Simulation summary

crystal; symmetry; method; remark; theoretical energy gap [eV]; lab value
indium monosulfide; Pnnm; DD-RSH-CAM with spin-orbit coupling; -; 2.40; band gap 2.11 eV (orthorhombic, single crystal, 10 K, optical absorption)
Ce₂Ba₃O₇; I4/mmm; DFT (r2SCAN); -; 2.71; -
Ca₁₆N₈ClF₇; P1̄; hybrid DFT (HSE06); -; 3.12; -
Cs₃OCl; Pnma; DFT (r2SCAN); -; 2.22; -
PdNd₂Sb₄; P4̄m2; r2SCAN+rVV10; 4f levels left out; 0.00; -
Fe₃Mn₁₃; Amm2; DFT (r2SCAN); -; 0.00; -
NiTi₇C₁₆O₄₈; P1̄; hybrid DFT (HSE06); -; 2.38; -
PdCuGe24Si32P6; P1; DFT (r2SCAN); -; 0.00; -
parkerite (Bi₂Ni₃S₂); -; HSE06 with spin-orbit coupling; -; 0.00; band gap 0 eV (a metal, no gap)
Mg8Hg3ReS12; P1; hybrid DFT (HSE06); -; 1.43; -
zirconium trisulfide; P2₁/m; hybrid DFT (HSE06); -; 1.99; optical gap 2.2 eV (ZrSe3 type, optical absorption)
Sm3OSF5; Pm; hybrid DFT (HSE06); 4f levels left out; 4.70; -
InNiMg; P6₃/mmc; DFT (r2SCAN); -; 0.00; -
Ti₂₄CdBa₁₅O₆₄; Cm; hybrid DFT (HSE06); -; 4.27; -
GdCsSiS₄; P2₁2₁2₁; hybrid DFT (HSE06); -; 3.93; -
Zn₂GeSiP₄; I4̄; hybrid DFT (HSE06); -; 1.94; -
CsErW2O8; C2/c; hybrid DFT (HSE06); 4f levels left out; 4.93; -
Ba3SrO4; Pm-3m; hybrid DFT (HSE06); -; 3.46; -
IrMnZr; Imma; DFT (r2SCAN); -; 0.00; -
Hf₄CrCa₂₃O₃₂; P2/m; r2SCAN0; -; 4.54; -
cubic perovskite SRO; -; DFT (r2SCAN); -; 0.00; SrRuO3 (Pnma): band gap 0 eV (a metal, no gap)
β-magnesium antimonide; -; DD-r2SCANH with spin-orbit coupling; -; 1.87; Mg3Sb2 (P-3m1): band gap 0.82 eV (0 K)
AlZnSbTe; Pmn2₁; DD-r2SCANH with spin-orbit coupling; -; 2.15; -
pyrite-type magnesium peroxide; -; hybrid DFT (HSE06); -; 6.38; MgO2 (Pa-3): optical gap 4.41 eV (nanostructure, UV-Vis absorption)